compound, space group, system, observed, method, remark, result
Se₅S, P1, -2% axial strain in the [001] direction, -, DFT (LDA), -, volume per atom 22.5 Å^3/atom
Ta-Al compound Ta₃Al₅, Pmmm, -2% (001) biaxial strain, -, DFT (PBE), -, a-axis lattice constant 3.799 Å; lattice parameter b 3.996 Å; c-axis lattice parameter 8.458 Å; crystallographic density D_x 8.766 g/cc; average nearest-neighbor distance 2.748 Å; d_min(Al–first shell) 2.728 Å
ordered In₀.₆Ga₀.₄P₀.₈As₀.₂, R3m, -1.5% axial strain in the [0001] direction, -, DFT (PBE), -, a-axis lattice constant 4.135 Å; c-axis lattice parameter 49.77 Å; crystallographic density D_x 4.614 g/cc; average nearest-neighbor distance 2.463 Å; d_min(As–first shell) 2.512 Å; maximum first-shell bond length around arsenic 2.648 Å
tungsten gallium selenide W₄GaSe₈, F4̄3m, -, -, SevenNet-l3i5 (machine-learned potential), -, volume per atom 20.9 Å^3/atom
strontium titanium niobium oxide Sr₂TiNbO₆, P4/mmm, -, -, PW91, -, density of states within about 0.2 eV of the Fermi energy 0.210 states/eV per atom
platinum molybdenum telluride PtMoTe₄, P6̄m2, -, -, DFT (PBE), -, density of states within about 0.2 eV of the Fermi energy 0.445 states/eV per atom
SbVS₄, -, "2D sheet, constrained to the SbVSe₄ lattice", -, DFT (PBE), -, average nearest-neighbor distance 2.452 Å; z_max − z_min of the atomic positions 2.725 Å; average nearest-neighbor distance at the 3-coordinate S site 2.546 Å
titanium tungsten niobium carbide TiWNbC₂, R3m, -, -, DFT (LDA), -, density of states within about 0.2 eV of the Fermi energy 0.388 states/eV per atom
β-sodium disulfide, -, "(112̄0)-plane biaxial strain: +3%, cell clamped out of plane", "unstrained NaS (P63/mmc): highest zone-centre phonon 450 cm⁻¹ (powder, Raman)", DFT (PBEsol), without LO-TO splitting, highest phonon wavenumber at q = 0 (without LO–TO splitting) 437 cm^-1
GaAl2N3, P3m1, -, -, DFT (LDA), -, volume per atom 10.5 Å^3/atom
titanium trialuminide, I4/mmm, constrained to the ZrAl₃ lattice, -, PET-OMat-S (machine-learned potential), -, elastic constant C44 47.21 GPa; VRH Poisson's ratio 0.204; v_L (polycrystal) 6.690 km/s; isotropic aggregate V_S 4.080 km/s; Debye temperature Θ_D from the average sound velocity 517.1 K
Ru-Al compound Ru₃Al, Fm3̄m, constrained to the Cu₃Al lattice, -, MACE-MPA-0 (machine-learned potential), -, elastic constant C11 458.1 GPa; elastic constant C12 481.5 GPa; elastic constant C44 197.6 GPa
ordered Cs₀.₅Rb₀.₅F, R3̄m, -, -, DFT (PBE), -, ΔE_f -2.65 eV per atom
K3Ag2MnF9, P4/mmm, -, -, DFT (r2SCAN), -, maximum local spin moment 4.290 μ_B
InGa2AlSb4, Pmm2, -, -, PET-OMat-S (machine-learned potential), -, ΔE_f -0.12 eV per atom
bismuth iron nickel oxide Bi₂FeNiO₆, R3, +0.75% axial strain in the [0001] direction, -, DFT (PBEsol), -, density of states within about 0.2 eV of the Fermi energy 0.489 states/eV per atom; spin polarization near the Fermi level -97.09 %; maximum local spin moment 1.973 μ_B; energy difference ΔE with respect to the unstrained lattice 0.172 meV per atom; uniaxial tensile stress (negative in compression) 0.872 GPa
Zr10Al3Sb3, P-62m, -, -, DFT (r2SCAN), -, density of states within about 0.4 eV of the Fermi energy 0.560 states/eV per atom
La-Pd-Cd compound La₂Pd₂Cd, P4/mbm, -, -, rSCAN, doubtful: it includes the strain energy of another functional's geometry, ΔE_f -0.79 eV per atom
GeSb₂Se₄, -, 2D sheet, -, rev-vdW-DF2, doubtful, E_vac − E_CBM 5.74 eV
GeIn2STe3, -, "sheet, on the lattice of GeAs2STe3", -, DFT (PBE), -, computed band gap E_g 0.00 eV
Mg3Al2O6, R3m, -0.8% biaxial strain in the (0001) plane, -, DFT (PBEsol), -, volume per atom 10.4 Å^3/atom
spinel MgRh2O4, Fd-3m, -, volume 11.08 Å³/atom (diffraction), DFT (PBE), -, volume per atom 11.4 Å^3/atom
Sc-Al compound Sc₂Al, P6₃/mmc, -, -, AM05, -, volume per atom 20.8 Å^3/atom
CsCl-type InY, -, -, -, DFT (r2SCAN), without LO-TO splitting, highest phonon wavenumber at q = 0 (without LO–TO splitting) 131 cm^-1
CuAg, Pm-3m, -, -, optB88-vdW, without LO-TO splitting, highest phonon wavenumber at q = 0 (without LO–TO splitting) 188 cm^-1
trigonal tellurium, -, "(0001)-plane biaxial strain: +2%, cell clamped out of plane", -, PBE+D3(BJ), -, average nearest-neighbor distance 2.909 Å; d_min(Te–first shell) 2.909 Å; maximum first-shell bond length around tellurium 2.909 Å
indium gold antimonide In₂AuSb₃, P3̄m1, -, -, DFT (PBEsol), -, density of states within about 0.2 eV of the Fermi energy 0.540 states/eV per atom
rubidium bismuth arsenide Rb₆BiAs, P4/mmm, 3 GPa, -, PBE+D3, -, volume per atom 35.3 Å^3/atom
NaCl-type tin selenide, -, -, SnSe (Pnma): formation enthalpy -89.96 kJ/mol, MACE-MPA-0 (machine-learned potential), -, ΔE_f -0.44 eV per atom
ordered Ga₀.₇₅In₀.₂₅Sb, R3m, -, -, MACE-MPA-0 (machine-learned potential), without LO-TO splitting, highest phonon wavenumber at q = 0 (without LO–TO splitting) 196 cm^-1
Ni2MnFe, P4/mmm, -, -, DFT (PBE), -, a-axis lattice constant 2.626 Å; c-axis lattice parameter 6.867 Å; crystallographic density D_x 8.000 g/cc; average nearest-neighbor distance 2.519 Å
SnSi₅Ge₆, P3m1, -, -, DFT (PBEsol), -, volume per atom 22.4 Å^3/atom